K2H6SnO6 (R-3): theory against experiment

Lattice constant a. Calculations give 6.746 Å with DFT-HSE06, 6.879 Å with DFT-PBE and 6.56 Å with DFT-r2SCAN. In the lab it is 6.53 Å (J1_2 type), 6.54 Å (Na2Sn(OH)6 type), 6.541 Å (single crystal, single-crystal X-ray diffraction) and 6.537 Å (Na2Sn(OH)6 type).